Calculated properties

Formula & Symmetry & Case & Method & Remark & Calculated lowest direct band-gap energy E$_{dir}$ [eV] & lab value \\
\hline
half-Heusler GaLiSi & - & - & hybrid DFT (HSE06) & - & 1.808 & - \\
alpha-quartz SiO$_2$ & P3$_1$21, no. 152 & - & DFT (PBEsol) & - & 5.991 & SiO2 (P42/mnm): optical gap = 8.75 eV (single crystal, 290 K, optical absorption threshold) \\
antifluorite Li$_2$S & - & +1.5% (110) biaxial strain & HSE06@PBE & - & 5.224 & - \\
wurtzite ZnO & P63mc & +2.25% biaxial strain in the (0001) plane, other dimensions held & PBE0@PBE & - & 3.238 & unstrained ZnO (P63mc): band gap = 3.2 eV (300 K) \\
hexagonal Na3Sb & P63/mmc & - & GW (G₀W₀@PBE) & doubtful: differences from other cells or methods may come from unequal k-meshes, smearings or other settings & 1.037 & band gap = 1.1 eV (α) \\
trigonal Zn$_2$STe & P3m1, no. 156 & +3% (0001) biaxial strain & HSE06@PBE & - & 1.086 & - \\
trigonal AlScN$_2$ & P3m1, no. 156 & - & GW (G₀W₀@PBE) & - & 4.365 & - \\
trigonal GeSi$_3$ & P3m1, no. 156 & - & PBEsol0 & - & 1.987 & - \\
MgZnSe2 & R3m & - & WC & - & 1.526 & - \\
Mg2Si & Fm-3m & -1.2% uniaxial strain along [111] & HSE03 & - & 2.390 & unstrained Mg2Si (Fm-3m): smallest direct gap = 2.17 eV (roughly, at 77 K, by reflectivity) \\
AlSb & - & +3% strain applied along the [001] axis & DFT (PBE) & - & 1.146 & unstrained AlSb (F-43m): smallest direct gap = 2.32 eV \\
ScInAlN3 & P3m1 & - & GW (G₀W₀@PBEsol) & - & 3.536 & - \\
hexagonal ZnHgS$_2$ & P6$_3$mc, no. 186 & - & revTPSS & - & 0.595 & - \\
rhombohedral GaInN$_2$ & R3m, no. 160 & -0.5% strain applied along the [0001] axis & DFT (r2SCAN) & - & 0.584 & In0.5Ga0.5N (alloy, wurtzite, P63mc): band gap = 1.75 eV (film, 295 K, optical absorption) \\
rock salt BaSe & Fm$\bar{3}$m, no. 225 & +0.75% (001) biaxial strain & DFT (PBE) & - & 2.207 & unstrained BaSe (NaCl type, Fm-3m): smallest direct gap = 3.66 eV (single crystal, 2 K, direct gap at X point) \\
iron pyrite (FeS$_2$) & - & pressurized to 5 GPa & hybrid DFT (HSE06) & - & 1.816 & - \\
antifluorite K$_2$Se & Fm$\bar{3}$m, no. 225 & cell parameters taken from K$_2$S & PW91 & - & 2.606 & - \\
α-BeO & - & pressurized to 5 GPa & GW (G₀W₀@PBE) & - & 10.66 & BeO (P63mc) at ambient pressure: band gap = 10.6 eV \\
rhombohedral In$_2$S$_3$ & R$\bar{3}$c, no. 167 & - & rSCAN & - & 1.316 & In2S3 (β, I41/amd): smallest direct gap = 2.03 eV (300 K, optical) \\
rock-salt LiBr & Fm-3m & - & DFT (PBE) & - & 5.165 & band gap = 7.6 eV (NaCl structure) \\
GaAs & - & - & AM05 & - & 0.365 & band gap = 1.4 eV (300 K) \\
tetragonal B$_2$AsSb & P$\bar{4}$m2, no. 115 & +3.6% (001) biaxial strain & PBE+D4 & - & 0.444 & - \\
tetragonal LiBSiO$_4$ & I$\bar{4}$, no. 82 & +0.8% (001) biaxial strain & HSE06@PBE & - & 8.921 & - \\
hexagonal diamond Si & P6$_3$/mmc, no. 194 & +3% (0001) biaxial strain & PW91 & - & 0.431 & unstrained Si (diamond structure, Fd-3m): smallest direct gap = 3.35 eV (at Gamma point) \\